Calculated properties

## Y4Sc2WO12 (P1)
r²SCAN+rVV10 results
energy of formation: -3.66 eV/atom

## B2NP (P-4m2), -1.5% biaxial strain in the (110) plane
RS-DDH results
theoretical band gap: 1.87 eV

## Ga3AlP2As2 (P3m1), +2.4% uniaxial strain along [1-100], other dimensions held
HSE06 hybrid DFT results
theoretical band gap: 1.61 eV

## Ti2Au3Ag (No. 99)
GGA-PBEsol results
theoretical band gap: 0.00 eV

## AgSb3O6 (P2/m)
GGA-PBEsol results
theoretical band gap: 0.71 eV

## Ga3Al3P4As2 (No. 25)
AM05 results
hole mass (harmonic mean over directions): 0.247 m_e

## AlB2-type TaB2 (P6/mmm)
r2SCAN meta-GGA results
energy of formation: -0.66 eV/atom
measured: formation enthalpy = -189 kJ/mol (at 298 K, by fluorine bomb calorimetry)

## Y2CoRu3P4 (No. 21)
GGA-PBEsol results
lowest optical phonon at the zone centre (negative if imaginary): 108.4 cm⁻¹

## ScGaAl2N4 (No. 25), biaxially strained by -1% in the (001) plane
WC results
theoretical band gap: 2.53 eV

## Ca4AsSe2Cl (No. 139)
GGA-PBEsol results
theoretical band gap: 1.29 eV

## Pd8TeS (No. 81), biaxially strained by -1.6% in the (001) plane
HSE12s results
density of states within about 0.2 eV of the Fermi level: 0.337 states/eV per atom
energy relative to the unstrained cell: 3.904 meV/atom
mean in-plane stress, positive in tension: -2.417 GPa

## K2MgZn2Se4 (C2/m)
r²SCAN-L results
volume: 25.0 Å³/atom

## SnSe2 (No. 194)
DFT-LDA results
remark: doubtful
extinction coefficient at 589 nm: 1.879

## Zr2GeSnO8 (No. 82)
GGA-PBEsol results
volume: 10.9 Å³/atom

## Sr3In4 (No. 71)
vdW-DF3-opt2 results
remark: doubtful: it relaxed to a cell whose proportions differ from the given one's by over 8%
volume: 32.0 Å³/atom

## MgP3 (No. 166)
r2SCAN meta-GGA results
density of states within about 0.2 eV of the Fermi level: 0.280 states/eV per atom

## SnGe4 (No. 160)
PET-OMat-S (machine-learned potential) results
remark: without LO-TO splitting
top optical phonon: 264 cm-1

## HfZrNiS4 (Cm), +2% biaxial strain in the (001) plane
HISS results
theoretical band gap: 1.30 eV

## Sc2Ge (No. 164)
revTPSS results
remark: doubtful: it includes the strain energy of another functional's geometry
energy of formation: -0.30 eV/atom

## Mg3BN3 (P4/mmm)
r²SCANh results
volume: 10.6 Å³/atom
measured: Mg3BN3 (P63/mmc): volume = 12.46 Å³/atom (diffraction)

## Li3Lu2ScSe6 (No. 162)
r2SCAN meta-GGA results
static permittivity: 19.0

## InGaAl3Sb5 (Imm2)
PET-MAD-S 1.6 (machine-learned potential) results
lowest optical phonon at the zone centre (negative if imaginary): 39.14 cm⁻¹

## NaBaAgSnS4 (I-4)
r²SCAN+D3(BJ) results
volume: 25.3 Å³/atom

## Ba4Tl3InSb4 (Cm)
HSE06 hybrid DFT results
theoretical band gap: 0.91 eV

## MgAu2Sn (Pm)
HSE12 results
density of states within about 0.2 eV of the Fermi level: 0.268 states/eV per atom
mean Fermi velocity: 10.30 10⁵ m/s

## NiZnGe (No. 129)
DFT-LDA results
density of states within about 0.2 eV of the Fermi level: 0.522 states/eV per atom

## Pt3CuAl2 (No. 156)
OFR2 results
density of states within about 0.2 eV of the Fermi level: 0.477 states/eV per atom

## Y6AlGaN2 (No. 225)
r2SCAN meta-GGA results
lattice constant a: 9.506 Å
density: 5.089 g/cm³
mean distance to the nearest neighbour: 2.573 Å
shortest distance from Ga to its first shell of neighbours: 3.361 Å
longest distance from Ga to its first shell of neighbours: 3.361 Å

## TaSi (Cmcm)
HSE06 hybrid DFT results
remark: without LO-TO splitting
top optical phonon: 469 cm-1

## RaPdO3 (No. 186)
GGA-PBEsol results
static permittivity: 14.6

## SiO2 (No. 182)
r²SCAN+D4 results
remark: doubtful: the cells may differ in a second way, such as a distortion that only some of them made, so their differences needn't come from the stated change
mean electronic relative permittivity: 2.098
measured: SiO2 (amorphous): electronic permittivity = 2.13 (293 K, square of refractive index)

## Cd2MgS2Te (Imm2)
PET-OMat-S+D3(BJ) (machine-learned potential) results
volume: 27.2 Å³/atom